Simulation summary

As measured, CrTe2 (P-3m1) has a saturation moment per atom of 0.5667 μB. At the mBEEF level, monoclinic chromium telluride CrTe2 (space group C2/m, monoclinic) (spins parallel) shows a magnetic moment of 0.86 μB/atom.
According to BLYP, Pd2Sn3 (space group P63/mmc) (-1.5% biaxial strain in the (10-10) plane) has a mean density of states in a window of roughly ±0.2 eV centred on EF of 0.343 states/eV per atom.
According to PBEsol, Sr3Au6Zn3AlGa2 (space group F222) has a mean density of states in a window of roughly ±0.4 eV centred on EF of 0.456 states/eV per atom.
According to vdW-DF-cx, NpIr2Si2 (space group P4/nmm) (remark: not the ground state) has a magnetic moment of 0.68 μB/atom.
At the r2SCAN+D3(BJ) level, orthorhombic BrI (space group Cmcm, orthorhombic) (-3% biaxial strain in the (001) plane, other dimensions held) (remark: doubtful) shows an orientationally averaged effective hole mass (harmonic average) of 0.505 m_e.
According to r2SCAN, tetragonal intermetallic Zr2FeIn (space group P4/mmm, tetragonal) (remark: doubtful: it relaxed to a cell whose proportions differ from the given one's by over 8%; without LO-TO splitting) has a maximum zone-center phonon frequency (no LO-TO splitting) of 204 cm^-1.
At the PET-MAD-S 1.6 (machine-learned potential) level, beta-BaCu2S2 (-0.75% uniaxial strain along [110]) shows a softest optical mode frequency at q = 0 (negative if unstable) of 75.70 cm^-1.
According to MS-PBEl, ZrSn3TeS7 (space group Pm) (remark: doubtful: it includes the strain energy of another functional's geometry) has a heat of formation of -0.57 eV/atom.
According to PBEsol+D3(BJ), SrClI (space group C2/m) (remark: doubtful) has a CBM effective mass of 0.65 m_e.
According to r2SCAN+D3(BJ), triclinic TiSOCl6 (space group P-1, triclinic) (-3% biaxial strain in the (001) plane, other dimensions held) has a CBM effective mass of 2.59 m_e.
According to r2SCAN+D3(BJ), rhombohedral magnesium yttrium telluride MgY2Te4 (space group R-3m, rhombohedral) has an elastic constant C13 of 13.41 GPa, an elastic constant C33 of 44.00 GPa, an elastic constant C44 of 12.45 GPa and a Poisson's ratio νH in the Hill approximation of 0.246.
At the MACE-MPA-0 (machine-learned potential) level, hexagonal palladium boride Pd2B (space group P6_3/mmc, hexagonal) shows a B0 of 143 GPa.
Experiment gives BaTiO3 (Pm-3m) a volume of 12.89 Å³/atom (diffraction). At the r2SCAN level, cubic BaTiO3 (space group Pm-3m) shows an atomic volume of 12.8 Å³ per atom.
At the PET-MAD-S 1.6 (machine-learned potential) level, Nb3Au2 (space group I4/mmm) shows a Voigt–Reuss–Hill shear modulus of 43.66 GPa, an aggregate Young's modulus Y (VRH) of 119.2 GPa, an elastic constant C11 of 177.1 GPa, an elastic constant C12 of 140.7 GPa, an elastic constant C13 of 114.1 GPa and an elastic constant C33 of 233.5 GPa.
At the r2SCAN level, tetragonal ordered MnCo2Si0.5Ge0.5 (space group P4/mmm, tetragonal) (-1% biaxial strain in the (001) plane) shows a magnetic moment of 1.25 μB/atom.
At the WC level, tetragonal intermetallic ZrMn2Pd9 (space group P4/mmm, tetragonal) (+2.4% uniaxial strain along [100]) shows a magnetic moment of 0.70 μB/atom.